First-principles data

Formula	Symmetry	Case	Functional	Remark	Result	expt.
MgSc$_{2}$Ru	#123	-	vdW-DF3-opt2	-	Debye temperature Θ$_{D}$ from the average sound velocity 351.4 K	-
Ti$_{6}$CoCu	#139	-	GGA-PBEsol	-	bulk elastic modulus 138 GPa	-
Hf$_{3}$ScBi$_{2}$As$_{2}$	#156	-	WC	-	DOS near E$_{F}$ (about ±0.2 eV) 0.511 states/eV per atom	-
ZnGeN$_{2}$	#166	-	r²SCAN	-	ρ 5.139 g/cm3; unit-cell edge length a 3.371 Å	-
NaZrPO$_{5}$	#15	-	GAM	-	strong-absorption onset (α = 10 μm⁻¹) 4.520 eV; power reflection coefficient at 589 nm 9.549 %; real part of the complex refractive index at 589 nm 1.894; imaginary refractive index (589 nm) 0.000; real part of the complex refractive index at 193 nm 1.665; imaginary refractive index (193 nm) 0.608	-
GeIn$_{4}$STe$_{6}$	#164	-	DFT-LDA	doubtful: it includes the strain energy of another functional's geometry	formation energy -0.22 eV per atom	-
In$_{5}$P$_{4}$As	#166	-	MACE-MPA-0 (machine-learned potential)	-	formation energy 0.00 eV per atom	-
CO$_{2}$	#136	at 4 GPa	r²SCAN+D3(BJ)	-	cell volume per atom 11.3 Å^3/atom	CO2 (Pa-3) at ambient pressure: volume 14.82 Å³/atom (150 K, diffraction)
CaZnSiGeN$_{4}$	#82	(001)-plane biaxial strain: +1%	HSE	-	calculated min. direct gap 3.879 eV; E$_{strain}$ 0.932 meV/atom; average in-plane stress (σ$_{xx}$ + σ$_{yy}$)/2 (tensile > 0) 1.302 GPa	-
MgSc$_{2}$SiSe$_{6}$	#148	-	vdW-DF-cx	-	hole conductivity effective mass (directional harmonic mean) 0.205 m_e	-
WPtSe$_{2}$Te$_{2}$	#164	-	r²SCAN+rVV10	-	ρ 9.130 g/cm3; average nearest-neighbor distance 2.621 Å; unit-cell edge length a 3.645 Å; cell length c 12.52 Å; mean distance between the tungsten site and the 6 closest atoms 2.743 Å	-
SrAg$_{2}$Pb$_{2}$	#129	in the SrAg$_{2}$Sn$_{2}$ lattice	HSE	doubtful	DOS near E$_{F}$ (about ±0.2 eV) 0.451 states/eV per atom	-
Ca$_{2}$TiO$_{4}$	#91	-	GGA-PBEsol	-	m$_{e}$* 1.31 m_e	-
MoAu$_{2}$	#63	-	revTPSS	doubtful: it includes the strain energy of another functional's geometry	formation energy 0.27 eV per atom	-
HfPdPtAl	#216	-	MS-PBEl	-	cell volume per atom 16.2 Å^3/atom	-
CoTeBr	P3m1	-	rev-vdW-DF2	-	G$_{VRH}$ 16.41 GPa; isotropic Young's modulus in the Voigt–Reuss–Hill (VRH) scheme 42.31 GPa; C$_{11}$ 108.8 GPa; C$_{12}$ 35.95 GPa; C$_{13}$ 15.04 GPa	-